1. Bi1 H2 Li1 O4 [Pm]: r2SCAN+D4 bulk elastic modulus 62 GPa
2. praseodymium titanium oxide PrTiO<sub>3</sub> [Pnma]: DFT-r2SCAN bulk elastic modulus 177 GPa
3. copper(I) perrhenate (CuReO<sub>4</sub>) [P2<sub>1</sub>/c]: r2SCAN+U+rVV10 bulk elastic modulus 72 GPa; vs measured: CuReO4 (I41cd): bulk modulus 26 GPa (295 K, synchrotron X-ray diffraction in a diamond anvil cell with helium)
4. hafnium tin boride Hf<sub>3</sub>Sn<sub>2</sub>B<sub>3</sub> [P-6m2]: DFT-PBEsol bulk elastic modulus 150 GPa
5. MgNiTe [F-43m]: r2SCAN+rVV10 bulk elastic modulus 91 GPa
6. La-Au-Al compound LaAuAl<sub>6</sub> [P4/mmm]: DFT-r2SCAN bulk elastic modulus 86 GPa
7. F2 Mg3 N2 Zn1 [Imm2]: r2SCAN+rVV10 bulk elastic modulus 118 GPa
8. tin tantalum oxide SnTa<sub>2</sub>O<sub>6</sub> [P2<sub>1</sub>/m]: DFT-r2SCAN bulk elastic modulus 45 GPa
9. Zn2GaPN4 [Pc]: DFT-r2SCAN bulk elastic modulus 197 GPa
10. Nb-W-Bi compound Nb<sub>5</sub>WBi<sub>2</sub> [P4mm]: DFT-r2SCAN bulk elastic modulus 66 GPa
11. PbFe<sub>7</sub>(SO<sub>4</sub>)<sub>8</sub>(OH)<sub>7</sub>·H<sub>2</sub>O [P1]: r2SCAN+U+rVV10 bulk elastic modulus 65 GPa
12. lanthanum bismuth oxide La<sub>3</sub>Bi<sub>5</sub>O<sub>12</sub> [P-1]: r2SCAN+U bulk elastic modulus 56 GPa
13. Se3 Sr1 Te1 [Pnma]: r2SCAN+rVV10 bulk elastic modulus 50 GPa
14. Cs1 Li2 O4 Ti1 Tl1 [P-1]: r2SCAN+rVV10 bulk elastic modulus 37 GPa
15. calcium ruthenium oxide Ca<sub>15</sub>RuO<sub>16</sub> [Im-3m]: DFT-r2SCAN bulk elastic modulus 123 GPa
16. lanthanum cobalt silicide LaCo<sub>2</sub>Si<sub>2</sub> [P2<sub>1</sub>/c]: DFT-r2SCAN bulk elastic modulus 129 GPa